Calculated properties

[revPBE] LaNaOS (P4/nmm) (remark: doubtful): hole conductivity effective mass (directional harmonic mean) = 0.827 mₑ
[DFT (PBEsol)] Lu2HfSiO7 (Cm): Lu-site bond length averaged over the 6 nearest neighbours = 2.242 angstrom
[GFN1-xTB (tight binding)] WMoSe4 (P-3m1), +3% biaxial strain in the (0001) plane: computed minimum direct energy gap = 0.977 eV [measured: unstrained WMoSe4 (alloy, P63/mmc): smallest direct gap = 1.6 eV (80 K, reflectance)]
[DFT (PBEsol)] Na4CaCS (P-6m2): mean atomic volume = 21.5 Å³/atom
[r2SCAN meta-GGA] AgIn (P3m1), +1.6% equibiaxial strain in (0001) (remark: doubtful: the k-mesh, or the interpolation on it, may be too coarse): density of states within about 0.2 eV of the Fermi energy = 0.326 states/eV per atom
[r2SCAN meta-GGA] Cd4As2Se (P-6m2) (remark: doubtful): mean nearest-neighbour (NN) spacing = 2.587 angstrom
[DFT (PBE)] ordered Mg0.5Zn0.5Te (P3m1): mean atomic volume = 32.0 Å³/atom
[PET-OMAD-S (machine-learned potential)] silver gallate (R3m): mean atomic volume = 13.2 Å³/atom [measured: AgGaO2 (Pna21): volume = 13.59 Å³/atom (293 K, diffraction)]
[SCAN] Cd2Zn3S4Se (R3m): computed minimum direct energy gap = 1.260 eV
[DFT (PBE)] Pb2TiSnO6 (Pmm2): electron effective mass = 0.61 mₑ
[DFT (PBE)] Cs3ZnCl5 (I4/mcm), under uniaxial strain of +3% in the [110] direction: electron effective mass = 0.43 mₑ
[DFT (PBE)] NbSeS, ultrathin sheet, with the lattice vectors of MoSeS: density of states within about 0.2 eV of the Fermi energy = 0.906 states/eV per atom